Compound & Symmetry & Case & Method & Remark & Result & lab value \\
\hline
NaTlRe2O8 & P-3m1 & - & r²SCAN+rVV10 & without LO-TO splitting & top zone-centre optical mode 1014 cm-1 & - \\
hafnium trisulphide (HfS$_{3}$) & P2$_{1}$/m & - & r²SCAN+D3 & - & formation enthalpy -1.40 eV per atom & - \\
BaYAgTe3 & Cmcm & - & r²SCAN+rVV10 & - & magnetic moment 0.00 μB per atom & - \\
TaSF$_{3}$ & Immm & - & r²SCAN+rVV10 & without LO-TO splitting & top zone-centre optical mode 653 cm-1 & - \\
Mn$_{2}$SnSeS$_{3}$ & Amm2 & - & r²SCAN+rVV10 & - & electron effective mass for density of states calculations 0.46 mₑ; smallest principal value of the conduction-band effective mass tensor 0.37 mₑ; electron effective mass in the heaviest direction 0.51 mₑ; splitting between the lowest and next conduction bands at the conduction band minimum 1.97 eV; hole density-of-states effective mass 1.00 mₑ; hole effective mass in the lightest direction 0.30 mₑ & - \\
Na$_{7}$TaAs$_{4}$ & P$\bar{4}$3m & - & r²SCAN+rVV10 & - & mean atomic volume 25.3 Å3/atom & - \\
CaAgCd & Pnma & wavelength: 350, thickness: 10 & PBEsol, from the optical spectrum & - & free-carrier plasma energy 4.68 eV & - \\
Sr$_{2}$OBr$_{2}$ & Ibam & carriers: electrons & PBEsol, with the gap widened to HSE06's & - & electronic dielectric constant with a scissor shift to the HSE06 band gap 3.1; static dielectric constant with the band gap corrected to the HSE06 value 10.3 & - \\
β-LAH & - & compare: structure & DFT (PBEsol) & - & GGA-PBEsol atomic volume 8.46 Å3/atom; formation energy calculated with the PBEsol functional -0.163 eV per atom & LiAlH4 (P21/c): volume 11.47 Å³/atom (diffraction), formation enthalpy -116.3 kJ/mol (298.15 K) \\
Y$_{3}$Co$_{2}$Ge$_{3}$ & Cmcm & - & DFT (r2SCAN) & - & computed band gap 0.00 eV & - \\
Rh$_{3}$In$_{2}$Se$_{2}$ & R$\bar{3}$m & - & r²SCAN with the coupling to phonons & - & electronic heat capacity coefficient γ$_{el}$ (r2SCAN functional) 11.73 mJ/(mol K²) & - \\
LuCBr & C2/m & - & r²SCAN+rVV10, from the optical spectrum & - & free-carrier plasma energy 3.91 eV & - \\
CuZr3Te6 & C2/m & - & DFT (PBEsol) & - & mean atomic volume 27.6 Å3/atom & - \\
YAcF6 & Pm-3 & - & DFT (r2SCAN) & - & mean atomic volume 12.2 Å3/atom & - \\
NaWO$_{3}$(OH)·H$_{2}$O & P2$_{1}$ & - & r²SCAN+rVV10 & - & mean atomic volume 9.6 Å3/atom & - \\
cadmium silicon diarsenide (CdSiAs$_{2}$) & P$\bar{4}$2c & - & hybrid DFT (HSE06) & - & mean atomic volume 24.1 Å3/atom & - \\
CaPb$_{2}$F$_{6}$ & Immm & - & DFT (PBEsol) & - & ion-clamped dielectric constant 3.08; frequency of the lowest-lying optic mode at the zone centre 58 cm-1; wavenumber of the highest vibrational mode at the Brillouin zone center with TO–LO splitting 385 cm-1 & - \\
YNi2Ir3 & P6/mmm & - & a learned potential, on a structure that the potential relaxed and DFT didn't & - & V$_{MLIP}$ (MLIP-relaxed geometry, not DFT-relaxed) 15.50 Å3/atom; E$_{f}$ (MLIP energy and geometry, not DFT-relaxed) -0.425 eV per atom; ΔE$_{MLIP}$ vs. competing phases (MLIP-relaxed, not DFT-relaxed) 18 meV atom⁻¹ & - \\
GeIBr & Pmmn & - & hybrid DFT (HSE06) & - & computed band gap 1.92 eV & - \\
CsYZnTe$_{3}$ & Cmcm & - & a calculation of effective masses (r²SCAN on HSE06's structure, without spin-orbit coupling) & - & smallest principal value of the conduction-band effective mass tensor 0.24 mₑ; electron effective mass in the heaviest direction 3.43 mₑ; electron effective mass for density of states calculations 0.79 mₑ; splitting between the lowest and next conduction bands at the conduction band minimum 0.45 eV; smallest vertical gap to the next band up among states near the conduction band edge 0.28 eV; average hole effective mass 0.51 mₑ & - \\
lithium zinc phosphide (LiZnP) & F$\bar{4}$3m & - & HSE06, of the electrons alone, at long wavelengths & - & birefringence δ 0.000; n 2.890 & - \\
SrCuSi & P6$_{3}$/mmc & - & DFT (PBE) & - & mean atomic volume 22.9 Å3/atom & - \\
HoIn$_{9}$ & Cmmm & - & a learned potential, at 300 K with vibrations, on a structure that the potential relaxed and DFT didn't & - & V(300 K) from an ML potential including phonons 25.39 Å3/atom & - \\
Cd$_{2}$SeCl$_{2}$ & P$\bar{3}$m1 & - & r²SCAN+D4, averaged at 300 K & - & average hole effective mass 1.31 mₑ & - \\
orthorhombic strontium cerium oxide & - & - & r²SCAN, averaged at 300 K & - & average hole effective mass 3.36 mₑ & - \\
CsNa2NbS4 & I-42m & - & r²SCAN+rVV10 & - & density 2.88 g/cm³; signed distance to the hull of all other phases (positive above) 29 meV atom⁻¹; cohesive energy E$_{c}$ 4.12 eV per atom & - \\
Zr$_{6}$PdSb$_{2}$ & P$\bar{6}$2m & - & anisotropic Eliashberg theory in PBEsol & - & T$_{c}$ (aniso. Eliashberg) 0.2 K & - \\
Ta$_{4}$PTe$_{4}$ & Pmmn & - & r²SCAN+rVV10 & - & formation enthalpy -0.13 eV per atom & - \\
ScMgCu4 & F-43m & - & r²SCAN, from the optical spectrum & - & free-carrier plasma energy 4.75 eV & - \\
Ba$_{2}$HOI & Cmme & - & r²SCAN+rVV10 & - & mean atomic volume 28.0 Å3/atom & - \\
Ti3Ni4P4 & Pm & - & DFT (r2SCAN) & - & magnetic moment 0.00 μB per atom & - \\
manganese germanium phosphide chalcopyrite & - & - & DFT (r2SCAN) & - & mean atomic volume 20.6 Å3/atom & - \\